First-principles data

With MACE-MPA-0 (machine-learned potential), we obtain for CrCo5 [P4/mmm] a wavenumber of the lowest-lying optical phonon at the Brillouin zone centre (negative if imaginary) of 107.1 cm^-1.

Calculations on gold gallium aluminum antimonide (Au3GaAlSb5) [R3m, #160] (in the unit cell of In3GaAlSb5) with HSEsol+SOC yield a computed band gap of 0.00 eV.

With OFR2, we obtain for ordered Hf0.5Ti0.5Ag [P4mm, #99] a density of states within about 0.2 eV of the Fermi energy of 0.570 states/eV per atom and a mean carrier speed at the Fermi energy of 4.153 10⁵ m/s.

Calculations on tantalum tungsten oxide (Ta2WO8) [Cm, #8] with LDA yield a computed minimum direct band gap of 2.135 eV.

Calculations on Ca9Te2Se [C2/m, #12] with r2SCAN yield a density of states within about 0.4 eV of the Fermi energy of 0.683 states/eV per atom.

With MACE-MPA-0 (machine-learned potential), we obtain for intermetallic Ta2AlCo5 [C222, #21] (+2.4% [100] uniaxial strain) an E_strained − E_unstrained of 4.864 meV/atom and a σ_uniaxial (tensile > 0) of 5.006 GPa.

With r2SCAN, we obtain for intermetallic Ti2TaPb [P4/mmm, #123] a bulk modulus K of 131 GPa.

Calculations on intermetallic Sc2ZrGa [P4/mmm, #123] with SevenNet-l3i5 (machine-learned potential) (remark: without LO-TO splitting) yield a highest optical phonon frequency at Γ of 174 cm^-1.

Calculations on intermetallic Sc2Pd3Pt [R-3m, #166] with r2SCAN yield a formation enthalpy of -0.79 eV per atom.

Calculations on lithium copper aluminum oxide (LiCuAl2O4) [R-3m, #166] ((2,2) superlattice) with SOGGA yield a volume of 9.8 Å3/atom.

With r2SCAN, we obtain for AlNbO4 (aluminum orthoniobate) [P2/c, #13] a mean distance between the niobium site and the 6 closest atoms of 2.004 Å.

Calculations on Tl3Ca3Se2SCl3 [Cm, #8] with r²SCAN+rVV10 yield a formation enthalpy of -1.81 eV per atom.

With PBEsol, we obtain for MnPd2PtO6 [Cmmm] a density of states within about 0.2 eV of the Fermi energy of 0.402 states/eV per atom, a degree of spin polarisation around EF of -39.77 % and a maximum local spin moment of 3.413 Bohr magnetons.

With HISS, we obtain for pyrite platinum dinitride a computed minimum direct band gap of 3.755 eV.

Calculations on indium gold antimonide (In2Au3Sb5) [R3m, #160] with PET-MAD-S 1.6 (machine-learned potential) yield a bulk modulus K of 55 GPa.

Calculations on lithium yttrium platinum silicide (LiYPtSi) [F-43m, #216] with LDA yield an elastic stiffness constant C44 of 44.85 GPa, a Hill-averaged Poisson ratio of 0.345, a polycrystalline longitudinal elastic wave velocity vl of 4.651 km s⁻¹, an isotropic aggregate VS of 2.262 km s⁻¹ and a Debye temperature (elastic) of 301.0 K.

Calculations on Ta2SiP [P4mm] with r2SCAN yield a phonon contribution to the basal-plane electrical resistivity at 300 K of 22.39 μΩ-cm, a λep of 0.537 and an electronic MFP λe (T = 300 K) of 5.105 nm.

Calculations on ordered Zr0.5Ti0.5SiO4 [Immm, #71] with r2SCAN yield a computed band gap of 1.76 eV.

Calculations on ordered Mg0.25Cd0.5Zn0.25Te [Pmm2, #25] with r2SCAN yield a formation enthalpy of -0.68 eV per atom.

With vdW-DF3-opt1, we obtain for lithium scandium gallium selenide (Li2ScGaSe4) [I-4, #82] a volume of 24.5 Å3/atom.

Calculations on sodium magnesium zirconium telluride (Na2MgZrTe4) [P2/m, #10] with PET-OMAD-S (machine-learned potential) yield a wavenumber of the lowest-lying optical phonon at the Brillouin zone centre (negative if imaginary) of 36.90 cm^-1.

Calculations on Pd2CaSiAs [I4mm, #107] with PET-OMat-S (machine-learned potential) (remark: without LO-TO splitting) yield a highest optical phonon frequency at Γ of 347 cm^-1.

Calculations on NbMo3 [P42/mmc] with HSE06 yield a bulk modulus K of 260 GPa.

With LDA, we obtain for ordered Ta1.5Nb0.5W [P4/mmm, #123] a density of states within about 0.2 eV of the Fermi energy of 0.968 states/eV per atom.

Calculations on Zr2Se [P-3m1] with mBEEF yield a volume of 21.8 Å3/atom. Experimentally, Zr2Se (Pnnm) has a volume of 19.98 Å³/atom (diffraction).

With vdW-DF-cx, we obtain for Mg2ScWS3O3 [P1] (remark: doubtful: a missing or small moment may come from starting with too little spin, or none) a density of states within about 0.2 eV of the Fermi energy of 0.330 states/eV per atom.

Calculations on vanadium selenide (V2Se) [P4/nmm, #129] with rev-vdW-DF2 yield a formation enthalpy of -0.45 eV per atom.

Calculations on B2 RuTi [Pm-3m, #221] with PET-OMAD-S (machine-learned potential) yield a Hill-averaged Poisson ratio of 0.286, a polycrystalline longitudinal elastic wave velocity vl of 6.260 km s⁻¹, an isotropic aggregate VS of 3.429 km s⁻¹ and a Debye temperature (elastic) of 471.1 K.

Calculations on Ge3S3SeTe2 [P31m, #157] (in the unit cell of Hf3S3SeTe2) with HSE06+D3(BJ) (remark: doubtful) yield a computed minimum direct band gap of 0.471 eV.

Calculations on Ti4Hf2CN3 [C2, #5] with PET-OMat-S (machine-learned potential) yield an isotropic aggregate VS of 3.818 km s⁻¹ and a Debye temperature (elastic) of 541.4 K.

Calculations on ordered Cd2Se0.5S0.5Po [I-4, #82] with LAK yield a formation enthalpy of -0.63 eV per atom.

With PBEsol, we obtain for Sc2SbTe [P-6m2] a bulk modulus K of 70 GPa.